r²SCAN predicts that CoTb₃O₆ (Cmc2₁) has a bulk modulus K of 146 GPa. HSE06 gives CaBe2P2 (P-3m1) a calculated band gap Eg of 1.38 eV. G0W0@r²SCAN gives lithium indium oxide (I4₁/amd) a calculated minimum direct gap minus fundamental gap from G0W0, excluding exciton binding of 0.65 eV. r²SCAN predicts that scheelite hafnium germanate has a bulk modulus K of 238 GPa. As measured, it has a bulk modulus of 242 GPa (high-pressure angle-dispersive powder X-ray diffraction). r²SCAN predicts that a neutral Pt vacancy in Na2Pt3Ga (R-3m) (Pt-rich) has an E_f of 1.64 eV. a fit to the RPA's screening (on r²SCAN's bands) gives ZnHgO₂ (R-3m) a range-separation parameter of the model dielectric function of 1.37 Å⁻¹. HSE06 gives BaPb2O2Te (P21/m) a calculated band gap Eg of 2.18 eV. r²SCAN predicts that Sc₄SbTe₃ (I4/mmm) has a volumetric mass density of 5.57 g/cm3, a ΔE vs. competing phases of 52 meV per atom, an atomisation energy per atom of 4.43 eV/atom and an electronic DOS g(EF) of 0.58 per eV per atom. r²SCAN predicts that a (11-24)-oriented BaLiSb surface (P6₃/mmc) has a specific surface energy of 0.60 J/m2. HSEsol predicts that Lu₁₂Y₁₁AgO₄₈ (Cm) has a volume per atom of 12.2 Å^3/atom. RPBE gives the (011) surface of Ca3Mg4Au4 (Immm) a DFT (RPBE) adsorption energy for H* of -0.032 eV, a ΔE_ads(CO) at the RPBE level of -0.41 eV and a DFT-RPBE adsorption energy of atomic hydrogen minus that of CO of 0.37 eV. r²SCAN+U gives GaCoNa₂O₄ (R-3m) a bulk modulus K of 148 GPa.